First-principles data

PBEsol+DMFT gives Zr2TiS2Se4 (P3m1) a calculated band-gap energy of 0.00 eV.

HISS gives BaAg2Sn2 (I4/mmm) (+1.5% biaxial strain parallel to (100)) an electronic density of states near the Fermi level (within about 0.2 eV) of 0.335 states/eV per atom, a strain-induced change in total energy of 3.876 meV/atom and a mean in-plane stress (negative in compression) of 1.491 GPa.

DFT-PBEsol gives MgZrZn (P4/nmm) (+1.2% biaxial strain in the (001) plane) an electronic density of states near the Fermi level (within about 0.2 eV) of 0.603 states/eV per atom, a strain-induced change in total energy of 1.928 meV/atom and a mean in-plane stress (negative in compression) of 1.248 GPa.

DFT-PBEsol gives AgTaO3 (C2/m) (-1.6% biaxial strain parallel to (010)) (remark: without LO-TO splitting) a top zone-centre optical mode of 924 cm^-1.

DFT (r2SCAN) gives KLaSnF6 (P3) a mean atomic volume of 15.7 Å³/atom.

PET-OMat-S (machine-learned potential) gives CaCo3ZnAl (P2/m) a Voigt–Reuss–Hill shear modulus of 53.22 GPa, an aggregate Young's modulus Y (VRH) of 134.1 GPa, a Hill-averaged Poisson ratio of 0.260, a longitudinal sound speed in the polycrystalline material of 5.420 km s⁻¹, a S-wave velocity of the polycrystalline material of 3.087 km s⁻¹ and an elastic Debye temperature θ_D of 411.2 K.

DFT (r2SCAN) predicts that Pb2MgSSe2 (Imm2) (ε_[100] = -0.75%, uniaxial) has an a-axis length of 4.061 angstrom, a unit-cell parameter b of 5.961 angstrom, a c-axis lattice parameter of 12.65 angstrom, a mass density of 6.816 g/cm3, an average nearest-neighbor distance ⟨d_NN⟩ of 2.827 angstrom and a minimum distance from S to its nearest neighbors of 2.642 angstrom.

r²SCAN+SOC gives cubic SrFeO3 (ε_[001] = +3%, uniaxial) an electronic density of states near the Fermi level (within about 0.2 eV) of 0.164 states/eV per atom, a maximum spin magnetic moment on a single atom of 3.374 Bohr magnetons and a magnitude of the largest atomic orbital magnetic moment of 0.011 Bohr magnetons. In experiments on unstrained SrFeO3 (perovskite, Pm-3m), the ordered moment is 2.7 μB (for Fe, 77 K, helical spin structure).

DFT (r2SCAN) gives Ca2N2F (C2/c) (+2% (001) biaxial strain, out-of-plane dimension fixed) (remark: without LO-TO splitting) a top zone-centre optical mode of 1226 cm^-1.

MACE-MPA-0 (machine-learned potential) gives NaSr2InBr6 (R3) a mean atomic volume of 38.0 Å³/atom.

hybrid DFT (HSE06) predicts that La4Ti4SiGeO18 (Cm) has a mass density of 5.352 g/cm3, an average nearest-neighbor distance ⟨d_NN⟩ of 1.875 angstrom, an a-axis length of 17.02 angstrom, a unit-cell parameter b of 5.770 angstrom, a c-axis lattice parameter of 7.692 angstrom and an interaxial angle β in the conventional cell of 111.1 degrees.

HISS gives BaMgAl3 (I-4m2) (remark: without LO-TO splitting) a top zone-centre optical mode of 323 cm^-1.

PET-OMat-S (machine-learned potential) gives GaAlNAs (P-4m2) (fixed GaAlNP cell) a lowest optical phonon frequency at Γ (imaginary shown as negative) of 61.63 cm^-1.

DFT (r2SCAN) gives Li2ZnSiS4 (I-4) (remark: without LO-TO splitting) a top zone-centre optical mode of 510 cm^-1.

DFT (LDA) predicts that V2AlC MAX phase (P63/mmc) (-1% biaxial strain in the (11-20) plane) has an electronic density of states near the Fermi level (within about 0.2 eV) of 0.531 states/eV per atom, a strain-induced change in total energy of 3.189 meV/atom and a mean in-plane stress (negative in compression) of -4.422 GPa.

SCAN predicts that HfNbMo6 (P4/mmm) has a mean atomic volume of 16.2 Å³/atom.

hybrid DFT (HSE06) gives alpha-MoTe2 a calculated band-gap energy of 1.19 eV. As measured, it has a band gap of 0.88 eV (2H, 300 K, infrared measurement at ambient conditions).

DFT-PBEsol predicts that Rh (Fm-3m) has an electronic density of states near the Fermi level (within about 0.4 eV) of 1.376 states/eV per atom, a Voigt–Reuss–Hill shear modulus of 174.4 GPa, an aggregate Young's modulus Y (VRH) of 437.6 GPa, an elastic constant C11 of 473.0 GPa, an elastic constant C12 of 209.4 GPa and an elastic constant C44 of 210.4 GPa. In experiments on it, the shear modulus is 149 GPa, the Young's modulus is 379 GPa (fcc, 293 K), the C11 is 413 GPa (single crystal), the C12 is 194 GPa (fcc, 300 K) and the C44 is 184 GPa (fcc, 300 K).

SevenNet-l3i5 (machine-learned potential) predicts that BaMg2AgZn (I4mm) has a bulk elastic modulus of 33 GPa.

SCAN+rVV10 predicts that SnHgSeTe (Pmc21) has an E_form of -0.16 eV per atom.

DD-RSH-CAM+SOC gives Rb3KI8 (Cm) a calculated band-gap energy of 1.91 eV.

hybrid DFT (HSE06) gives La3Ga2 (I4/mmm) (+3% biaxial strain parallel to (001)) a calculated band-gap energy of 0.00 eV.

DFT-PBEsol predicts that Ac4Se3STe2 (Cm) (ε_[010] = +0.5%, uniaxial) has a lowest optical phonon frequency at Γ (imaginary shown as negative) of 39.17 cm^-1.

LAK predicts that Ca2GaIO6 (R3) has a directional harmonic mean hole mass ⟨1/m_h*⟩⁻¹ of 3.280 m_0.

HSE12+SOC predicts that Cs2ZrCl6 (P-3m1) has a mean atomic volume of 32.7 Å³/atom. As measured, Cs2ZrCl6 (Fm-3m) has a volume of 31.31 Å³/atom (diffraction).

DFT (LDA) gives CuLuS2 (R-3m) (remark: doubtful: it includes the strain energy of another functional's geometry) an E_form of -1.32 eV per atom.

DFT (LDA) predicts that Na2Fe2OS2 (I4/mmm) has a magnetic moment per atom of 1.02 μB/atom.

DFT (LDA) gives CsNa4CuO2Se (P4/mmm) an E_form of -1.10 eV per atom.

optB88-vdW gives Li4HfS4 (I-42m) a calculated band-gap energy of 3.10 eV.

sX-LDA gives Na2H2ClF3 (Pm) (+4.5% (001) biaxial strain, out-of-plane dimension fixed) a calculated lowest direct bandgap of 5.481 eV.

DFT (r2SCAN) gives La2AlGe (Amm2) a mass density of 5.577 g/cm3, an average nearest-neighbor distance ⟨d_NN⟩ of 2.930 angstrom, an a-axis length of 4.175 angstrom, a unit-cell parameter b of 4.630 angstrom, a c-axis lattice parameter of 11.63 angstrom and a ⟨d_NN⟩ (Ge site, 2-fold coordination) of 2.629 angstrom.

DFT (r2SCAN) predicts that Hf2Bi (I4/mmm) has a lowest optical phonon frequency at Γ (imaginary shown as negative) of 56.06 cm^-1.